1. VPtSe3Te, I substituting for Se (site 3 of 3) in a sheet, 5.56% I: r²SCAN (remark: doubtful) work function φ 5.08 eV
2. Ba1 Ni2 O8 P2 [#148]: HSE (remark: not the ground state) computed width of the largest electronic gap close to EF 5.188 eV, computed E_LUMO − E_HOMO 5.188 eV, maximum local spin moment 1.733 μB; vs experimental value: ordered moment = 2 μB (for Ni, 4.2 K, neutron diffraction)
3. Si5 Sn3 [#25]: HSE computed width of the largest electronic gap close to EF 0.394 eV, computed E_LUMO − E_HOMO 0.394 eV
4. C3 Si7 [#119], neutral Si vacancy (site 2 of 4), supercell size: 50 atoms, chemical potential limit: C-rich: mBEEF (remark: doubtful: it includes the strain energy of another functional's geometry) formation enthalpy -2.61 eV
5. Br6 Mg1 Rb1 Sb1 [#149]: PET-OMat-S (machine-learned potential) G_VRH 4.70 GPa, E_Hill 12.44 GPa, C11 24.77 GPa, C12 13.06 GPa, C13 7.75 GPa, C33 11.04 GPa
6. (101̄1)-oriented Ag1 Rh2 Sn4 surface [#166], 10.9 Å thick layer: HSE average DOS within approximately ±0.2 eV of the Fermi level 0.517 states/eV per atom
7. Ag1 Bi4 Pd8 Y3 [#139]: r²SCAN average DOS within approximately ±0.4 eV of the Fermi level 0.442 states/eV per atom, energy of mixing ΔE_mix (reference states: YPd₂Bi and AgPd₂Bi, both in space group P4/mmm) 12.00 meV atom⁻¹
8. C2 Ge1 Si2 Sn1 [#1], neutral C vacancy (site 1 of 3), 24-atom supercell, elemental reference states: r²SCAN formation enthalpy -0.84 eV